Calculated properties

B1 ScSe was studied in DFT (r2SCAN), where its V/N equals 20.4 Å³/atom. When ScSe (Fm-3m) is measured, the volume is 20.09 Å³/atom (diffraction).